HSEsol run on ZnCdSe2 (P-4m2, #115) finished: theoretical minimum direct energy gap = 1.74 eV, D_calc = 5.58 g/cm³, formation energy ΔE_cp relative to the most competing phases = 13 meV atom⁻¹ [measured: ZnCdSe2 (alloy, F-43m): band gap = 2.1 eV (experimental value quoted from Adachi's 2009 compilation)]
HSE06 run on Pb8LiK7O12 (R3, #146) finished: theoretical minimum direct energy gap = 2.64 eV
HSE06 run on Al2Ru3FeTa2 (P-4m2, #115) finished: theoretical minimum direct energy gap = 0.77 eV, theoretical E_g^SOC = 0.73 eV
GGA-PBEsol run on KSr2Si2PN6 (P21/c) finished: theoretical minimum direct energy gap = 3.34 eV
HSE06 run on KLaMgTeO6 (Pc) finished: theoretical minimum direct energy gap = 4.55 eV, theoretical E_g^SOC = 4.53 eV
HSE06 run on VAg2RbO4 (I-42m, #121) finished: theoretical minimum direct energy gap = 2.82 eV
HSE06 run on Ba3HfNb4O15 (P4bm) finished: theoretical minimum direct energy gap = 3.68 eV
HSE06+D3 run on AlInSb2 (I-42d, #122) finished: theoretical minimum direct energy gap = 1.60 eV, theoretical E_g^SOC = 1.34 eV, D_calc = 5.23 g/cm³, formation energy ΔE_cp relative to the most competing phases = -1 meV atom⁻¹